Calculated properties

When ordered In0.5Ga0.5S in C2/c, no. 15 is calculated with r2SCAN+rVV10, the mean atomic volume is 24.6 Å3/atom.
When ScTi2V3Ga3C3 in Cmc21 is calculated with r2SCAN meta-GGA, the mean atomic volume is 13.0 Å3/atom.
When Cu14Ni2Te15 in Pm is calculated with r2SCAN meta-GGA, the mean atomic volume is 24.3 Å3/atom.
When Ti2Fe3Sb in P-3m1, no. 164 is calculated with DFT (PBEsol), the mean atomic volume is 13.0 Å3/atom.
We ran r2SCAN meta-GGA on La3Ga14Pb2 in I4/mmm, no. 139 and found that its mean atomic volume is 22.1 Å3/atom.
When Ta3AuC2 in P63/mmc is calculated with DFT (PBEsol), the mean atomic volume is 13.4 Å3/atom.
When AgRh3V2O10 in R-3m, no. 166 is calculated with r2SCAN+rVV10, the mean atomic volume is 12.5 Å3/atom.
We ran r2SCAN+U on Rh2Mo3O12 in R-3, no. 148 and found that its mean atomic volume is 16.8 Å3/atom.
When α-zinc metaphosphate is calculated with HSE06 hybrid DFT, the mean atomic volume is 11.6 Å3/atom. Experimentally, it has a volume of 11.31 Å³/atom (diffraction).
When V9Te8 in Pm is calculated with r2SCAN meta-GGA, the mean atomic volume is 23.2 Å3/atom.
When Li6Tl2TiO6 in R-3, no. 148 is calculated with DFT (PBEsol), the mean atomic volume is 12.3 Å3/atom.
We ran r2SCAN meta-GGA on Ca2Al6O11 in P4_2/mnm, no. 136 and found that its mean atomic volume is 9.3 Å3/atom.
When La3PTe2 in Immm is calculated with r2SCAN meta-GGA, the mean atomic volume is 32.0 Å3/atom.
We ran r2SCAN meta-GGA on YGeTe3 in C2/m, no. 12 and found that its mean atomic volume is 36.0 Å3/atom.
When Ag8Sb6O19 in I23, no. 197 is calculated with r2SCAN meta-GGA, the mean atomic volume is 12.7 Å3/atom.
We ran r2SCAN meta-GGA on neodymium sesquioxide (Nd2O3) in R-3c, no. 167 (without spin polarization) and found that its mean atomic volume is 16.7 Å3/atom. In the lab, Nd2O3 (P321) shows a volume of 15.35 Å³/atom (diffraction).
We ran r2SCAN+rVV10 on Pb2CdS3 in Pnma and found that its mean atomic volume is 25.5 Å3/atom.
We ran r2SCAN meta-GGA on NaLi2BO3 in P2_1/m, no. 11 and found that its mean atomic volume is 9.6 Å3/atom. When NaLi2BO3 (P21/c) is measured, the volume is 9.78 Å³/atom (diffraction).
When Sc3Ti4WN8 in Cm, no. 8 is calculated with r2SCAN meta-GGA, the mean atomic volume is 10.2 Å3/atom.
We ran r2SCAN+rVV10 on Cr2ZrTe4 in P31m, no. 157 and found that its mean atomic volume is 25.6 Å3/atom.
We ran r2SCAN meta-GGA on ZrAl2Si in I4/mmm, no. 139 and found that its mean atomic volume is 16.7 Å3/atom.
We ran r2SCAN+rVV10 on MoAlSi in Fdd2 and found that its mean atomic volume is 14.1 Å3/atom.
When Ti5CN4 in R-3m, no. 166 is calculated with r2SCAN meta-GGA, the mean atomic volume is 9.6 Å3/atom.
We ran r2SCAN meta-GGA on Ag2BeGa2O5 in R3m and found that its mean atomic volume is 10.9 Å3/atom.